Simulation summary

Ga2NAs (space group P-4m2) by PET-OMAD-S (machine-learned potential) -> incompressibility 104 GPa
Al3AsSb2 (space group P3m1) by LAK -> incompressibility 57 GPa
B2 ScZn (space group Pm-3m) by DFT (PBEsol) -> incompressibility 84 GPa
ZrVN (space group P4/nmm) by PET-OMAD-S (machine-learned potential) -> incompressibility 208 GPa
B2 ScAg by DFT (PBEsol) -> incompressibility 92 GPa
ordered Mg0.5Zn0.5Te (space group P-4m2) by DFT (PBEsol) -> incompressibility 43 GPa
BAl2P2As (space group P3m1) by PET-MAD-S 1.6 (machine-learned potential) -> incompressibility 93 GPa
InAlP2 (space group P-4m2), +0.8% uniaxial strain along [110] by DFT (PBEsol) -> incompressibility 76 GPa
VMoC (space group R3m) by SevenNet-l3i5 (machine-learned potential) -> incompressibility 224 GPa
Be3ZnSe4 (space group P-43m) by DFT (PBEsol) -> incompressibility 76 GPa
ordered KBr0.25Cl0.75 (space group Pm-3m) by PET-OMAD-S (machine-learned potential) -> incompressibility 17 GPa
B2 TiOs (space group Pm-3m) by AM05 -> incompressibility 273 GPa
MoSiC2 (space group P-4m2) by SevenNet-0 (machine-learned potential) -> incompressibility 188 GPa
MoZr2C2N (space group P3m1) by r2SCAN meta-GGA -> incompressibility 260 GPa
epsilon-titanium dihydride (space group I4/mmm), P = 6 GPa by DFT (PBEsol) -> incompressibility 174 GPa; vs experimental value: TiH2 (I4/mmm): bulk modulus = 142 GPa (powder, synchrotron X-ray diffraction to 90 GPa)
ZrNbC2 (space group P4/nmm), (2+2) SL by MACE-MPA-0 (machine-learned potential) -> incompressibility 290 GPa
Rb3TaO8 (space group I-42m) by PET-OMAD-S (machine-learned potential) -> incompressibility 33 GPa
KAgBr2 (space group P4/mmm) by DFT (PBEsol) -> incompressibility 28 GPa
ordered Cs0.75K0.25Br (space group Pm-3m) by DFT (PBEsol) -> incompressibility 13 GPa
3C-silicon carbide, [001] axis strained uniaxially by -1% by DFT (PBEsol) -> incompressibility 226 GPa; vs experimental value: unstrained SiC (β (cubic), F-43m): bulk modulus = 224 GPa
HfNb2N3 (space group I4/mmm) by DFT (PBEsol) -> incompressibility 302 GPa
CaGaSiH (space group P3m1) by PET-OMAD-S (machine-learned potential) -> incompressibility 56 GPa
ordered Cd0.5Hg0.5S (space group P3m1) by DFT (PBEsol) -> incompressibility 61 GPa
Ta2NbCN2 (space group P-6m2) by PET-MAD-S 1.6 (machine-learned potential) -> incompressibility 273 GPa